Q: What does SevenNet-0 (machine-learned potential) give for CaLaPtCu (Amm2) (remark: without LO-TO splitting)?
A: The highest zone-center phonon frequency is 149 cm⁻¹.

Q: What does DFT-LDA give for monoclinic TlCu₃S₂ (No. 12)?
A: The volume is 16.6 Å³ per atom.

Q: What does DFT (PBEsol) give for orthorhombic Ga₃B₂As₄Sb (No. 44)?
A: The transverse speed of sound in a polycrystal is 3.026 km/s and the elastic Debye temperature is 370.7 K.

Q: What does SevenNet-0+D3(BJ) (machine-learned potential) give for monoclinic Cs₂Cd₂SSe₂ (No. 12) (+2% (100) biaxial strain, out-of-plane dimension fixed) (remark: without LO-TO splitting)?
A: The highest zone-center phonon frequency is 279 cm⁻¹.

Q: What does PET-OMat-S (machine-learned potential) give for rhombohedral CaMn₃O₆ (No. 146)?
A: The lowest optical phonon at the zone centre (negative if imaginary) is 168.5 cm⁻¹.

Q: What does DFT (PBEsol) give for AgAlSeTe (I212121) (remark: doubtful)?
A: The mean electronic relative permittivity is 8.337 and the long-wavelength refractive index (mean over directions) is 2.887.

Task: estimate the PET-OMAD-S (machine-learned potential) result for rhombohedral Pb₃CdSTe₃ (No. 160).
Answer: volume 29.7 Å³ per atom

Q: What does HSE06 hybrid DFT give for tetragonal WCo (No. 123) (remark: doubtful: it includes the strain energy of another functional's geometry)?
A: The formation energy is 0.46 eV per atom.

Task: estimate the r²SCAN+rVV10 result for orthorhombic MnPtNi₄ (No. 65) (uniaxial ε_[100] = +1.5%, ε_⊥ = 0).
Answer: density of states within about 0.2 eV of the Fermi level 0.737 states/eV per atom, spin polarisation near the Fermi level -50.73 % and largest spin moment on one atom 3.834 μB

Q: What does DFT-LDA give for LaCu2BiO2Se2 (P4mm)?
A: The elastic constant C44 is 17.62 GPa, the Poisson's ratio (Hill average) is 0.353, the longitudinal speed of sound in a polycrystal is 3.981 km/s, the transverse speed of sound in a polycrystal is 1.895 km/s and the elastic Debye temperature is 246.9 K.

Task: estimate the r²SCAN+D3(BJ) result for CuO (Fm-3m).
Answer: calculated band gap 0.00 eV

Q: What does HSE06 hybrid DFT give for Ba2ZrSnO6 (Fm-3m) (at 1.5 GPa)?
A: The calculated band gap is 5.99 eV.
As measured, BaZr0.5Sn0.5O3 (alloy, Pm-3m) at ambient pressure has a band gap of 4.2 eV (UV-vis diffuse reflectance at room temperature).

Task: estimate the r2SCAN meta-GGA result for cubic Hf₄N (No. 221) (-1.5% [001] uniaxial strain).
Answer: volume 18.1 Å³ per atom

Q: What does LAK give for Ga3Al3As2Sb4 (P3m1) (remark: doubtful: it includes the strain energy of another functional's geometry)?
A: The formation energy is -0.27 eV per atom.

Q: What does r2SCAN meta-GGA give for orthorhombic IST (No. 71) (at 0.5 gigapascals)?
A: The density of states within about 0.2 eV of the Fermi level is 0.274 states/eV per atom.

Task: estimate the HSE06 hybrid DFT result for tetragonal ZrNbSn (No. 139).
Answer: volume 21.0 Å³ per atom

Q: What does r2SCAN meta-GGA give for loellingite iron diarsenide (at 8 gigapascals)?
A: The calculated band gap is 0.50 eV.
In the lab, FeAs2 (Pnnm) at ambient pressure shows a band gap of 0.22 eV (298 K).

Task: estimate the HSE06 hybrid DFT result for Ba4BiAs3O10 (P1).
Answer: calculated smallest direct gap 3.597 eV

Q: What does GW (G0W0@r²SCAN) give for Mg2CdZn2Se5 (R3m) (+1.5% biaxial strain in the (0001) plane, other dimensions held)?
A: The calculated smallest direct gap is 2.367 eV.

Task: estimate the DFT (PBEsol) result for tetragonal AgMn₂GaTe₄ (No. 121) (remark: not the ground state).
Answer: volume 29.8 Å³ per atom

Task: estimate the PBEsol+SOC result for trigonal Sr₂CoZnO₂Se₂ (No. 156) (-1.5% [112̄0] uniaxial strain) (remark: not the ground state).
Answer: largest spin moment on one atom 2.313 μB and largest orbital moment on one atom, in size 0.153 μB

Q: What does optB88-vdW give for tetragonal Ti₂VAu (No. 131)?
A: The volume is 15.7 Å³ per atom.

Q: What does HSE06 hybrid DFT give for Zn2SnSiO6 (R3) (+3.6% biaxial strain in the (11-20) plane)?
A: The calculated smallest direct gap is 3.425 eV.

Task: estimate the vdW-DF-C09 result for hexagonal FeNiP (No. 189) (sheared by +1.8% between the [112̄0] and [0001] axes).
Answer: net magnetic moment 0.42 μB per atom